Calculated properties

Task: estimate the optB86b-vdW result for FeB-type YPt.
Answer: mass per unit volume 10.83 g/cm3 and N(E$_F$) 0.58 per eV per atom

Task: estimate the r2SCAN+DMFT at 600 K with a fixed double counting result for MnPt (P4/mmm).
Answer: daylight transmittance of a 10 nm film of the metal from dynamical mean-field theory 14 %, E$_g$ from paramagnetic DMFT optics 0.0 eV, DMFT optical conductivity integrated up to 0.5 eV, normalized to the band-structure value 40 %, absorption coefficient at a wavelength of 5000 nm from dynamical mean-field theory 29.9 per μm, reflectivity at 5000 nm (DMFT) 85 % and solar absorptance α$_s$ of a planar surface (DMFT) 35.7 %
In the lab, it shows a band gap of 0 eV (metallic, no gap).